Simulation summary

* Ge-I: GFN1-xTB (tight binding) volume per atom 24.4 Å³/atom; vs experiment: volume 22.63 Å³/atom (298 K, diffraction)
* Sb2Se2Te (R3m): LDA volume per atom 28.0 Å³/atom; vs experiment: volume 28.79 Å³/atom (diffraction)
* cubic VO: PET-MAD-S 1.6 (machine-learned potential) volume per atom 9.0 Å³/atom; vs experiment: volume 8.57 Å³/atom (diffraction)
* ordered CdBr1.5Cl0.5 (Fmm2): PBE+D3(BJ) volume per atom 32.3 Å³/atom
* Ca2ZnWO6 (P21/c): PET-OMAD-S (machine-learned potential) volume per atom 11.6 Å³/atom
* LaBiAl2O6 (I-42m): PBE volume per atom 11.1 Å³/atom
* ordered MgSi0.5Ge0.5O3 (Cm): PBEsol volume per atom 10.5 Å³/atom
* MgGePAs (R3m): PET-OMat-S (machine-learned potential) volume per atom 24.5 Å³/atom
* PtPBr (P3m1): PBE+D3(BJ) volume per atom 21.0 Å³/atom
* Na4TeSeO6 (P3): PBEsol volume per atom 14.8 Å³/atom
* ordered Sn0.5Ge0.5O2 (Cmmm): SevenNet-l3i5 (machine-learned potential) volume per atom 11.2 Å³/atom
* CrAs (Pnma): SevenNet-0 (machine-learned potential) volume per atom 16.0 Å³/atom; vs experiment: volume 15.57 Å³/atom (diffraction)
* B1 ThSb: r2SCAN+rVV10 volume per atom 32.0 Å³/atom; vs experiment: volume 31.52 Å³/atom (diffraction)
* ordered MgS0.25Se0.25Te0.5 (Pmm2): PET-MAD-S 1.6+D3(BJ) (machine-learned potential) volume per atom 28.3 Å³/atom
* In3Sn (I4/mmm): r2SCAN volume per atom 26.6 Å³/atom
* ThCr2Si2-type BaRh2As2: PBEsol volume per atom 20.9 Å³/atom